How well do first-principles methods describe Na4NpO4(OH)3·2H2O (P-1)?

Volume: experiment: 11.22 Å³/atom (293 K, diffraction) | calculated: r²SCAN 10.96 Å³/atom